{"formula": "yttrium zinc germanide YZn2Ge", "sg": "P4/mmm, tetragonal", "case": "(001)-plane biaxial strain: +0.8%", "xc": "AM05", "average volume per atom [A^3/atom]": 18.3}
{"formula": "zirconium nickel silicide ZrNi2Si2", "sg": "I4/mmm, tetragonal", "case": "(110)-plane biaxial strain: -0.75%", "xc": "GGA-PBEsol", "average volume per atom [A^3/atom]": 13.3, "measured": "unstrained ZrNi2Si2 (I4/mmm): volume 13.61 Å³/atom (diffraction)"}
{"formula": "ordered Ga0.75Al0.25As", "sg": "Amm2, orthorhombic", "xc": "GFN1-xTB (tight binding)", "average volume per atom [A^3/atom]": 23.4}
{"formula": "zirconium indium nitride Zr2InN", "sg": "R-3m, rhombohedral", "xc": "MACE-MPA-0 (machine-learned potential)", "average volume per atom [A^3/atom]": 17.6}
{"formula": "AgGePSe", "sg": "R3m, rhombohedral", "xc": "HSE12s", "average volume per atom [A^3/atom]": 23.0}
{"formula": "yttrium bismuth oxide Y2BiO2", "sg": "I4/mmm, tetragonal", "xc": "GGA-PBEsol", "average volume per atom [A^3/atom]": 19.7}
{"formula": "Ce2O2Se", "sg": "P-3m1, trigonal", "xc": "MACE-MPA-0 (machine-learned potential)", "average volume per atom [A^3/atom]": 19.3}
{"formula": "orthorhombic Mo2ZrO8", "case": "(001)-plane biaxial strain: +1.6%", "xc": "GGA-PBEsol", "average volume per atom [A^3/atom]": 18.4, "measured": "unstrained Mo2ZrO8 (Pmn21): volume 17.87 Å³/atom (diffraction)"}
{"formula": "InAl5N4As2", "sg": "R3", "xc": "vdW-DF3-opt2", "average volume per atom [A^3/atom]": 16.0}
{"formula": "Pt7Cu intermetallic", "sg": "Fm-3m, cubic", "xc": "PET-OMat-S (machine-learned potential)", "average volume per atom [A^3/atom]": 15.2, "measured": "volume 14.77 Å³/atom (diffraction)"}
{"formula": "K2AgTlI4", "sg": "P2/m", "xc": "GGA-PBEsol", "average volume per atom [A^3/atom]": 38.3}
{"formula": "palladium gold nitride PdAu3N", "sg": "Pm-3m, cubic", "xc": "HSE12s+SOC", "average volume per atom [A^3/atom]": 15.4}
{"formula": "Ni2Ga", "sg": "I4/mcm", "case": "at 8 GPa", "xc": "GGA-PBEsol", "average volume per atom [A^3/atom]": 11.5}
{"formula": "MoIr2Ga intermetallic", "sg": "P4/mmm, tetragonal", "xc": "GGA-PBEsol", "average volume per atom [A^3/atom]": 14.1}
{"formula": "Zn5MgS3Te3", "sg": "P3m1, trigonal", "xc": "PET-OMAD-S (machine-learned potential)", "average volume per atom [A^3/atom]": 24.1}
{"formula": "BaAg2Sn2 intermetallic", "sg": "I4/mmm, tetragonal", "xc": "r²SCAN", "average volume per atom [A^3/atom]": 27.0, "measured": "volume 26.26 Å³/atom (diffraction)"}